Computed values

## CdS (cadmium sulfide) in I-4m2, Mn-on-Cd substitution, +2% equibiaxial strain parallel to (001), Mn doping level 12.5%
PBE results
M_tot per cell: 5 μ_B
largest single-site spin moment (m_max): 4.144 μ_B

## RbAuSe in Cmcm, neutral Rb vacancy, under +1.6% of biaxial strain in the (100) plane, 24-atom cell
PBEsol results
average outward relaxation of the first-neighbor shell around the defect: -0.052 Å
largest host-atom relaxation distance: 0.462 Å

## Ba3Zn3AsPTeO14 in P3
PBE+D3 results
volume per atom: 15.4 Å^3/atom

## ordered W₀.₅Mo₀.₅SSe in Cm, two-dimensional (2D) nanosheet, 1-layer
HSE06@PBE results
calculated direct band gap: 2.296 eV
lab value: W0.5Mo0.5SSe (alloy, P63/mmc): optical gap = 1.74 eV (nanostructure, UV-Vis absorbance)